First-principles data

Q: What does HSE06@PBE give for Ga4Al2P5Sb (space group Cm) (-1.6% biaxial strain in the (010) plane)?
A: The computed bandgap energy is 1.32 eV.

Q: What does DFT-PBE give for Co₇NiP₄ (space group Pm)?
A: The largest atomic spin magnetic moment is 0.010 μ_B.

Task: estimate the HSE06@PBE result for ordered TlGaS₀.₅Se₁.₅ (space group P3m1) (remark: doubtful: the gap is so narrow that the bands may be crossed or inverted).
Answer: computed bandgap energy 0.03 eV

Q: What does DFT-PBE give for ordered RbI₀.₅Br₀.₅ (space group P4/mmm) (on the lattice of Cs2IBr)?
A: The stiffness matrix element C11 is 20.86 GPa, the stiffness matrix element C12 is -1.13 GPa, the stiffness matrix element C13 is -0.86 GPa, the stiffness matrix element C33 is 20.53 GPa and the stiffness matrix element C44 is -2.11 GPa.

Q: What does rev-vdW-DF2 give for CuSn₃O₄ (space group P4/mmm)?
A: The a-axis length is 3.417 Å, the c is 10.77 Å, the ρ is 6.387 g/cc and the average nearest-neighbour interatomic distance is 2.140 Å.

Q: What does DFT-r2SCAN give for InAgTe₂ (space group P4̄2₁m) (+4.5% biaxial strain in the (100) plane) (remark: doubtful)?
A: The average DOS within approximately ±0.2 eV of the Fermi level is 0.199 states/eV per atom.

Q: What does DFT-r2SCAN give for cuprite-type Ag₂O?
A: The atomic volume is 17.9 A^3/atom.
Measurements on it find a volume of 17.50 Å³/atom (diffraction).

Q: What does DFT (LDA) give for BeGeF4 (space group Pnma) (remark: doubtful)?
A: The harmonic average of the effective mass of holes over crystal directions is 3.335 m₀.

Task: estimate the PBE0@PBE result for Ag2YInS4 (space group I-4).
Answer: computed bandgap energy 3.23 eV

Q: What does optB88-vdW give for Ru2PtNi (space group P3m1) (-1% biaxial strain in the (0001) plane)?
A: The Fermi velocity averaged over the Fermi surface is 3.118 10⁵ m/s, the strain energy is 4.250 meV per atom and the mean biaxial stress (tension positive) is -5.049 GPa.

Q: What does DFT-HSE06 give for HfPtS₂Se₂ (space group Imm2)?
A: The computed lowest direct band-gap energy E_dir is 1.328 eV.

Task: estimate the RPBE result for BeGeP2 (space group I-42d).
Answer: atomic volume 18.1 A^3/atom

Task: estimate the DFT-PBEsol result for NbP (space group Fm3̄m).
Answer: stiffness matrix element C44 43.43 GPa, νH 0.305, longitudinal sound velocity vl (polycrystalline) 6.746 km/s, transverse acoustic velocity vT in polycrystalline form 3.572 km/s and elastic Debye temperature θD 473.5 K

Task: estimate the DFT-PBEsol result for PdCuNiSn (space group F4̄3m).
Answer: atomic volume 14.2 A^3/atom

Task: estimate the DFT-PBE result for ordered PtGe₀.₂₅Si₀.₇₅ (space group Pm) (-1.2% biaxial strain in the (100) plane).
Answer: a-axis length 5.788 Å, lattice parameter b 3.615 Å, c 5.960 Å, ρ 12.48 g/cc, average nearest-neighbour interatomic distance 2.446 Å and shortest center-to-vertex distance in the Pt coordination polyhedron 2.426 Å

Q: What does SevenNet-0 (machine-learned potential) give for face-centered cubic Al (-2.4% biaxial strain in the (110) plane)?
A: The atomic volume is 16.2 A^3/atom.
Measurements on unstrained Al (Fm-3m) find a volume of 16.60 Å³/atom (diffraction).

Task: estimate the SCAN result for MnFe₂Ni (space group P3m1).
Answer: net magnetization 2.31 μB/atom

Q: What does PBE+D3(BJ) give for α-TiNBr (space group Pmmn) (-3% uniaxial strain along [001])?
A: The a-axis length is 3.352 Å, the lattice parameter b is 3.935 Å, the c is 8.017 Å, the ρ is 4.452 g/cc, the average nearest-neighbour interatomic distance is 2.198 Å and the shortest center-to-vertex distance in the N coordination polyhedron is 2.002 Å.
In the lab, TiNBr (Pmmn) shows a = 3.927, b = 3.349, c = 8.332 Å (on the paper's own axes).

Q: What does PET-OMAD-S (machine-learned potential) give for chalcopyrite AgGaS₂ (space group I4̄2d)?
A: The atomic volume is 21.0 A^3/atom.
When AgGaS2 (I-42d) is measured, the volume is 21.15 Å³/atom (diffraction).

Q: What does DFT-PBEsol give for NbMoTe₃ (space group P2₁/m)?
A: The average DOS within approximately ±0.2 eV of the Fermi level is 0.554 states/eV per atom.

Task: estimate the DFT-PBE result for Pd₄Ni₃Ga₇ (space group R3).
Answer: heat of formation -0.47 eV atom⁻¹

Q: What does DFT-PBEsol give for B3 MgO (on the lattice of ZnO) (remark: without LO-TO splitting)?
A: The highest phonon wavenumber at q = 0 (without LO–TO splitting) is 507 1/cm.
In experiments on unstrained MgO (rocksalt, Fm-3m), the highest zone-centre phonon is 401 cm⁻¹ (powder, IR absorption).

Q: What does DFT-HSE06 give for ordered In₀.₅Sc₀.₂₅Al₀.₂₅N (space group Pm) (on the lattice of In2GaAlN4)?
A: The computed bandgap energy is 2.22 eV.

Task: estimate the DFT (LDA) result for In2Hf2O7 (space group C2/m) (remark: without LO-TO splitting).
Answer: highest phonon wavenumber at q = 0 (without LO–TO splitting) 932 1/cm

Task: estimate the HSE06@PBE result for Al₂O₃ (space group Pnnm).
Answer: computed lowest direct band-gap energy E_dir 5.140 eV
Measurements on Al2O3 (α, R-3c) find a band gap of 8.8 eV (direct).

Task: estimate the LAK result for MoZrN₂ (space group P6̄m2).
Answer: heat of formation -0.92 eV atom⁻¹

Q: What does MACE-MPA-0 (machine-learned potential) give for NbZrTi₂O₈ (space group Pmm2)?
A: The atomic volume is 10.9 A^3/atom.

Task: estimate the MACE-MPA-0 (machine-learned potential) result for CdMn3Te4 (space group P-3m1).
Answer: atomic volume 25.8 A^3/atom

Task: estimate the PW91 result for SiO2 (space group Pna21) (+1.5% uniaxial strain along [001]) (remark: doubtful).
Answer: harmonic average of the effective mass of holes over crystal directions 3.140 m₀

Q: What does DFT-PBEsol give for Ta₂CrC₂ (space group R3̄m)?
A: The ρ is 12.57 g/cc, the average nearest-neighbour interatomic distance is 2.112 Å, the a-axis length is 3.093 Å, the c is 20.93 Å and the average of the 6 shortest interatomic distances from the Cr site is 2.101 Å.

Q: What does DFT-PBE give for rock salt ZrN (space group Fm3̄m)?
A: The average DOS within approximately ±0.2 eV of the Fermi level is 0.331 states/eV per atom, the Fermi velocity averaged over the Fermi surface is 10.23 10⁵ m/s, the shear modulus (VRH average) is 149.5 GPa, the polycrystalline Young's modulus (Hill) is 373.9 GPa, the stiffness matrix element C11 is 526.1 GPa and the stiffness matrix element C12 is 111.8 GPa.
Experiment gives it a shear modulus of 157 GPa (cubic rocksalt), a Young's modulus of 510 GPa (fcc), a C11 of 471 GPa (295 K, neutron scattering) and a C12 of 88 GPa (rock salt).

Q: What does r2SCAN+rVV10 give for HfTe₂ (space group P3̄m1)?
A: The atomic volume is 30.9 A^3/atom.